CoBiS in Pmn21 | PBEsol | formation energy: -0.29 eV atom⁻¹
L12 Ag3In, +1% uniaxial strain along [111] | LAK (remark: doubtful: the k-mesh, or the interpolation on it, may be too coarse) | atomic volume: 20.5 A^3/atom; vs experiment: unstrained Ag3In (Pm-3m): volume 17.79 Å³/atom (diffraction)